- GeSi₂O₆ in C222, +1% biaxial strain in the (001) plane: PBE cell volume per atom 15.0 Å^3/atom
- TiBiFe₂O₆ in R3, +2% biaxial strain in the (0001) plane: PBEsol cell volume per atom 11.4 Å^3/atom
- chalcopyrite ZnSnSb₂, at 4 GPa: MACE-MPA-0 (machine-learned potential) cell volume per atom 29.9 Å^3/atom
- SrPbP in P-6m2: PBEsol cell volume per atom 28.6 Å^3/atom
- W₂MoIrO₈ in Cmm2: r2SCAN cell volume per atom 11.1 Å^3/atom
- Sn in P6₃/mmc: rSCAN cell volume per atom 35.4 Å^3/atom [experimental value: Sn (I41/amd): volume 27.06 Å³/atom (298 K, diffraction)]
- RuWO5 in I4mm, at 6 GPa: PET-OMat-S (machine-learned potential) cell volume per atom 16.5 Å^3/atom
- ordered Ga₀.₅In₀.₅As in P3m1: PBEsol cell volume per atom 25.5 Å^3/atom
- ScVGe₄ in F222, +1% biaxial strain in the (010) plane: PBE cell volume per atom 16.8 Å^3/atom
- In₄Te₂SeS in Pm: MACE-MPA-0 (machine-learned potential) cell volume per atom 31.3 Å^3/atom
- ordered Mg₀.₆Zn₀.₄O in C2/m: rigid-ion Morse (force field) cell volume per atom 9.3 Å^3/atom
- γ-CuI in F-43m, -1% biaxial strain in the (111) plane: GFN1-xTB (tight binding) cell volume per atom 29.3 Å^3/atom [experimental value: unstrained CuI (F-43m): volume 29.08 Å³/atom (diffraction)]